When Tl2TeCl6 [Fm-3m, No. 225] (+0.75% (001) biaxial strain) is calculated with LDA (remark: doubtful), the reciprocal of the direction-averaged inverse hole effective mass is 3.204 m₀.

We ran MACE-MPA-0 (machine-learned potential) on CoNiF4 [Cmmm] and found that its bulk elastic modulus is 95 GPa.

We ran PBEsol on Co2CuAl [P4/mmm] and found that its near-Fermi-level density of states (DOS, window half-width ≈ 0.2 eV) is 1.229 states/eV per atom, its average electron speed at the Fermi level is 1.917 10⁵ m/s, its spin polarization near EF is -73.15 %, its largest on-site spin moment is 0.618 μB, its polarization-averaged intraband plasma energy is 4.259 eV and its free-carrier plasma energy in the ab plane is 4.505 eV.

When Pb5STe4 [I4/mmm] (-1% biaxial strain in the (001) plane) is calculated with PBEsol (remark: doubtful: the gap is so narrow that the bands may be inverted), the reciprocal of the direction-averaged inverse hole effective mass is 0.108 m₀.

We ran PBE on NiIrMn2 [C2/m, No. 12] and found that its near-Fermi-level density of states (DOS, window half-width ≈ 0.4 eV) is 1.117 states/eV per atom and its largest on-site spin moment is 2.306 μB.

We ran SevenNet-l3i5 (machine-learned potential) on CuZnO2 [P3m1] and found that its average volume per atom is 12.1 Å3/atom.

Measurements on Ba2LaNbO6 (C2/m) find a volume of 15.61 Å³/atom (300 K, diffraction). We ran PBE on Ba2LaNbO6 [Fm-3m] and found that its average volume per atom is 16.7 Å3/atom.

When WGa3In3O12 [R3, No. 146] (+1% (0001) biaxial strain) is calculated with r²SCAN+rVV10, the strain energy Es is 1.173 meV/atom and the direction-averaged in-plane stress σip (positive for tension) is 2.028 GPa.

We ran MACE-MPA-0 (machine-learned potential) on SnSi2O6 [C2, No. 5] (uniaxial strain ε = -1% along [100]) and found that its strain energy Es is 0.227 meV/atom and its σ_uniaxial (tensile > 0) is -0.488 GPa.

When Pb2Si4CGe5 [P3m1, No. 156] (under an applied pressure of 6 GPa) is calculated with rVV10, the average volume per atom is 20.6 Å3/atom.

When unstrained CoB (Pnma) is measured, the volume is 7.86 Å³/atom (diffraction). We ran PBEsol on CoB [Pnma, No. 62] (uniaxial strain ε = -1% along [100]) and found that its average volume per atom is 7.5 Å3/atom.

We ran PBE on CuSbBr4 [P2/m] and found that its average volume per atom is 31.2 Å3/atom.

We ran PBEsol on Ga2In3Sb5 [R3m, No. 160] (-1.5% (0001) biaxial strain) and found that its theoretical energy gap is 0.00 eV.

We ran PBEsol on NbTiO4 [Pmn21, No. 31] (+2.4% (100) biaxial strain) and found that its strain energy Es is 14.13 meV/atom and its direction-averaged in-plane stress σip (positive for tension) is 8.589 GPa.

We ran MACE-MPA-0 (machine-learned potential) on SnZnO2 [Pm] (remark: doubtful: it includes the strain energy of another functional's geometry) and found that its ΔEf is -1.30 eV per atom.

When SnLiMg [F-43m, No. 216] is calculated with PBEsol, the a-axis length is 6.343 angstrom, the calculated density is 3.903 g/cm^3, the ⟨dNN⟩ is 2.747 angstrom, the shortest bond length from Li to its first coordination sphere is 2.747 angstrom and the longest Li–X distance (X = first-shell neighbor) is 2.747 angstrom.

We ran LDA on ZnCdSeTe [P3m1, No. 156] (+1% (0001) biaxial strain) (remark: without LO-TO splitting) and found that its top zone-centre optical mode is 191 cm^-1.

Measurements on MoVO5 (P4/n) find an ordered moment of 0.41 μB (for V, 2 K, neutron powder diffraction). We ran PBEsol on MoVO5 [P4/n, No. 85] (remark: doubtful: the cells may differ in a second way, such as a distortion that only some of them made, so their differences needn't come from the stated change) and found that its near-Fermi-level density of states (DOS, window half-width ≈ 0.4 eV) is 0.248 states/eV per atom, its spin polarization near EF is 23.09 % and its largest on-site spin moment is 0.543 μB.

We ran GLLB-SC on vacancy-ordered double perovskite Rb2TeCl6 [Fm-3m] (-3.6% biaxial strain in the (001) plane) and found that its electron effective mass m* is 0.74 m₀.

When Si3Ge5 [Pm] (+2% biaxial strain in the (010) plane, other dimensions held) is calculated with PBEsol (remark: doubtful: the gap is so narrow that the bands may be crossed or inverted), the theoretical Eg^dir is 0.189 eV.

We ran r²SCAN on ZrGe2SiO8 [P3m1, No. 156] and found that its electron effective mass m* is 0.55 m₀.

We ran LDA on PdCo3Fe4 [Im-3m, No. 229] and found that its a-axis length is 5.648 angstrom, its calculated density is 9.337 g/cm^3, its ⟨dNN⟩ is 2.446 angstrom, its shortest bond length from Pd to its first coordination sphere is 2.446 angstrom and its longest Pd–X distance (X = first-shell neighbor) is 2.446 angstrom.

When TiWO5 [Amm2] (-1.2% biaxial strain in the (010) plane) is calculated with r²SCAN, the theoretical energy gap is 0.00 eV.

When a sheet of ScAsSe2Te is calculated with HSE06 (remark: doubtful), the E_vac − E_VBM is 4.81 eV.

We ran GW (G0W0@PBE) on Sb2STe2 [R3m] (at 3 GPa) (remark: doubtful: the step to a band edge, which was taken from another method's bands, may not hold here) and found that its theoretical Eg^dir is 0.278 eV.

We ran r²SCAN on a sheet of Ga6TeSe2S3 and found that its electron effective mass m* is 0.20 m₀.

As measured, Si3N4 (β, P63) has a formation enthalpy of -827.8 kJ/mol. We ran LDA on willemite-II Si3N4 (remark: doubtful: it includes the strain energy of another functional's geometry) and found that its ΔEf is -1.33 eV per atom.

When VNaO2 [R-3m, No. 166] ((001) in-plane biaxial strain of +3%, no out-of-plane cell relaxation) is calculated with PBEsol (remark: not the ground state), the lowest ω_opt(Γ) (< 0 if imaginary) is 165.8 cm^-1.

When AlCo [P-6m2, No. 187] is calculated with rSCAN, the near-Fermi-level density of states (DOS, window half-width ≈ 0.2 eV) is 0.496 states/eV per atom, the average electron speed at the Fermi level is 5.189 10⁵ m/s, the spin polarization near EF is -43.05 % and the largest on-site spin moment is 1.044 μB.

We ran GFN1-xTB (tight binding) on Mo2Nb2S3Se5 [P3m1, No. 156] and found that its near-Fermi-level density of states (DOS, window half-width ≈ 0.4 eV) is 0.521 states/eV per atom.

We ran r²SCAN on GeBiGaSe4 [I-4m2] and found that its average volume per atom is 24.8 Å3/atom.

When BiSbSTe2 [R3m, No. 160] is calculated with PBE+D3(BJ), the theoretical energy gap is 0.16 eV.